Computed values

Q: What does revTPSS give for cubic barium metastannate?
A: The volume is 14.4 Å³/atom.
In experiments on it, the volume is 13.87 Å³/atom (diffraction).

Q: What does PBEsol give for ordered InAs$_{0.5}$Sb$_{0.5}$ (P-4m2, tetragonal)?
A: The volume is 31.4 Å³/atom.

Q: What does PBEsol give for ordered Ta$_{0.5}$Nb$_{0.5}$N (Imm2, orthorhombic) (-1.5% biaxial strain in the (001) plane)?
A: The volume is 10.4 Å³/atom.

Q: What does MACE-MPA-0 (machine-learned potential) give for C5SnN8 (I-4) (at 3 GPa)?
A: The volume is 9.5 Å³/atom.

Task: estimate the MACE-MPA-0 (machine-learned potential) result for ordered In$_{0.375}$Ga$_{0.625}$N (Pm, monoclinic).
Answer: volume 13.1 Å³/atom

Q: What does PBEsol give for Ru$_2$BiKO$_6$ (Imm2, orthorhombic) (-1.5% uniaxial strain along [001]) (remark: doubtful)?
A: The volume is 11.8 Å³/atom.

Task: estimate the r²SCAN result for VCa$_3$O$_4$ (Pm-3m, cubic).
Answer: volume 12.7 Å³/atom

Task: estimate the PBE result for PdLi$_2$O$_2$ (Immm, orthorhombic).
Answer: volume 10.6 Å³/atom
In the lab, PdLi2O2 (Immm) shows a volume of 10.41 Å³/atom (diffraction).

Q: What does SevenNet-0 (machine-learned potential) give for TiHf$_4$CN$_4$ (R3m, rhombohedral)?
A: The volume is 11.4 Å³/atom.

Task: estimate the AM05 result for MgCd2SSe2 (Imm2) (-2.4% biaxial strain in the (001) plane).
Answer: volume 26.1 Å³/atom

Q: What does PBE give for ZnHg$_2$Te$_3$ (C2, monoclinic)?
A: The volume is 31.8 Å³/atom.

Task: estimate the rev-vdW-DF2 result for WTaTiN$_3$ (Pm, monoclinic) (at 4.5 GPa).
Answer: volume 10.0 Å³/atom

Task: estimate the MACE-MPA-0 (machine-learned potential) result for W2MoN3 (P-6m2) (-3% uniaxial strain along [1-100]).
Answer: volume 9.8 Å³/atom

Q: What does PET-OMat-S (machine-learned potential) give for Co$_2$MoB$_4$ (Immm, orthorhombic) (-1% uniaxial strain along [001])?
A: The volume is 8.2 Å³/atom.
In experiments on unstrained Co2MoB4 (Immm), the volume is 8.34 Å³/atom (diffraction).

Q: What does r²SCAN give for La3ScO6 (Cm)?
A: The volume is 16.0 Å³/atom.

Q: What does r²SCAN give for C54 Al$_2$Ru (+2% uniaxial strain along [100])?
A: The volume is 13.9 Å³/atom.